CuAgAs₂S₂ (Pmc2₁, #26), 1 + 1 superlattice / LDA / calculated band gap 0.0 eV
HfZrNi₄Si₄ (Cmmm, #65), 1 + 1 superlattice / MACE-MPA-0 (machine-learned potential) / E_f -0.8 eV atom⁻¹
La4Pd4CuAg (Pmmm), 1 + 1 superlattice / SOGGA / average DOS within approximately ±0.4 eV of the Fermi level 0.729 states/eV per atom
cubic Laves phase GdAl₂ / GGA-PBEsol / magnetization M 2.5 Bohr magnetons per atom [measured: saturation moment per atom 2.37 μB]
SrZnIn₂Sn (I4mm, #107) / LDA (remark: doubtful: it includes the strain energy of another functional's geometry) / E_f -0.4 eV atom⁻¹
cubic perovskite CaNbO₃ (Pm3̄m, #221) / r²SCAN / cell volume per atom 13 Å³ per atom
Pt₂Pd₂Fe₃Co₃ (Pmm2, #25), 1 + 1 superlattice / r²SCAN / average DOS within approximately ±0.4 eV of the Fermi level 0.750 states/eV per atom / near-EF spin polarization -61.52 % / highest spin magnetic moment among all atomic sites 3.118 μB
Fe₃Pd₄Ni (I4/mmm, #139) / MACE-MPA-0 (machine-learned potential) / elastic tensor component C44 101.4 GPa / VRH Poisson's ratio 0.308 / longitudinal wave velocity of the polycrystalline aggregate 5.279 km/s / transverse elastic wave velocity in the polycrystal 2.778 km/s / θD from elastic constants 385.1 K
CoGe2 (I4/mcm) / PBEsol+DMFT / maximum long-time d-shell magnetic moment in the paramagnetic phase 0.118 μB / maximum equal-time d-shell moment 1.377 μB / quasiparticle mass renormalisation 1.244
Nb₂Co₂SiGe (P2₁/m, #11), 2 + 2 superlattice / MACE-MPA-0 (machine-learned potential) / cell volume per atom 14 Å³ per atom
Zr₂CoNiGe₂ (P2₁/c, #14), 2 + 2 superlattice / r2SCAN+rVV10 / cell volume per atom 15 Å³ per atom
LaZnAl₂Ge (I4mm, #107) / MS1 (remark: doubtful: it includes the strain energy of another functional's geometry) / E_f -0.5 eV atom⁻¹
Ag2O3 (Fdd2) / MACE-MPA-0+D3(BJ) (machine-learned potential) / cell volume per atom 13 Å³ per atom [measured: volume 12.36 Å³/atom (diffraction)]
Ir₄Rh (I4/m, #87) / MS-B86bl / average DOS within approximately ±0.4 eV of the Fermi level 1.003 states/eV per atom
NiSnSb2 (P3m1) / LDA / average DOS within approximately ±0.4 eV of the Fermi level 0.605 states/eV per atom
Cu2PdAuSn2 (P4/nmm), 2 + 2 superlattice / r²SCAN / E_f -0.1 eV atom⁻¹
CuIrAl10 (Pmmm), 1 + 1 superlattice / GGA-PBEsol / E_f -0.2 eV atom⁻¹
HgGeSe (Pmmn, #59) / LDA / calculated band gap 0.0 eV
Rb₂InGaAs₂H₂ (P3m1, #156), 1 + 1 superlattice / r²SCAN / calculated band gap 0.7 eV
ZnCdAs4 (F222), 1 + 1 superlattice / OFR2 / cell volume per atom 23 Å³ per atom
SnGeSe₄ (I4̄, #82), 1 + 1 superlattice / HSE06 / onset of the high-absorption region (α ≥ 10/μm) 2.828 eV / R(589 nm) 23.22 % / refractive index at 589 nm 2.860 / extinction coefficient k at 589 nm 0.000 / refractive index at 193 nm 1.996 / extinction coefficient k at 193 nm 1.790
Ti3MoCu2 (P4/mmm) / PET-OMat-S (machine-learned potential) / Voigt–Reuss–Hill shear modulus 38.42 GPa / aggregate Young's modulus Y (VRH) 105.1 GPa / elastic tensor component C11 182.6 GPa / elastic tensor component C12 122.5 GPa / elastic tensor component C13 107.2 GPa / elastic tensor component C33 159.0 GPa
Cs₂CAs₂ (C2/m, #12) / LDA (remark: doubtful) / mh* (harmonic average over directions) 1.181 m_0
NbW3 (Immm) / PBEsol+DMFT / maximum long-time d-shell magnetic moment in the paramagnetic phase 0.075 μB / maximum equal-time d-shell moment 1.699 μB / quasiparticle mass renormalisation 1.019